Simulation summary

Q: What does PBE give for KSn₂PCl₆ (space group P4/mmm)?
A: The heat of formation is -0.6 eV atom⁻¹.

Q: What does GFN1-xTB (tight binding) give for TiO₂(B) (space group C2/m)?
A: The structural energy difference relative to the Pbca form is -5.39 meV per atom.

Task: estimate the SevenNet-l3i5 (machine-learned potential) result for tetragonal CsO₂ ((001) in-plane biaxial strain of +2%, no out-of-plane cell relaxation).
Answer: energy difference ΔE with respect to the unstrained lattice 2.521 meV per atom and average in-plane stress (tensile positive) 0.772 GPa

Q: What does LDA give for ZrFe6Ge6 (space group P6/mmm)?
A: The density of states N(E) averaged over approximately EF ± 0.4 eV is 1.032 states/eV per atom, the degree of spin polarisation around EF is -35.48 % and the largest on-site spin moment is 1.398 Bohr magnetons.
Experiment gives it an ordered moment of 1.96 μB (for Fe, 2 K, powder neutron diffraction).

Task: estimate the PBE result for Mn₂Fe₂Ni (space group Fmm2).
Answer: a-axis lattice constant 2.892 angstrom, lattice parameter b 3.951 angstrom, c 19.72 angstrom, D_calc 8.262 g/cm3 and average distance from each atom to its closest neighbor 2.424 angstrom

Task: estimate the PBE result for Sc4GaN5 (space group C2/m).
Answer: heat of formation -1.5 eV atom⁻¹

Q: What does SCAN give for a sheet of CdI₂ (both in-plane lattice constants changed by +2.25%)?
A: The calculated energy band gap is 2.9 eV.

Task: estimate the PET-OMAD-S (machine-learned potential) result for CSi₃ (space group P-4m2).
Answer: elastic modulus C44 101.8 GPa

Task: estimate the PBEsol result for Zn₄VN₄ (space group P-43m).
Answer: magnetization M 0.1 μB per atom

Q: What does PBE+D3(BJ) give for VPtSSe₃ (space group P3m1) ([1-100], [0001] shear strain component = +4.5%)?
A: The density of states N(E) averaged over approximately EF ± 0.2 eV is 0.464 states/eV per atom, the degree of spin polarisation around EF is 76.81 %, the largest on-site spin moment is 1.266 Bohr magnetons, the energy difference ΔE with respect to the unstrained lattice is 3.245 meV per atom and the τ is 1.118 GPa.

Q: What does PET-OMat-S (machine-learned potential) give for In₂AlAsSb₂ (space group P3m1) (+2% biaxial strain parallel to (0001))?
A: The energy difference ΔE with respect to the unstrained lattice is 7.163 meV per atom and the average in-plane stress (tensile positive) is 1.750 GPa.

Q: What does PET-OMAD-S (machine-learned potential) give for PbTaGe2 (space group Pmm2)?
A: The heat of formation is 0.7 eV atom⁻¹.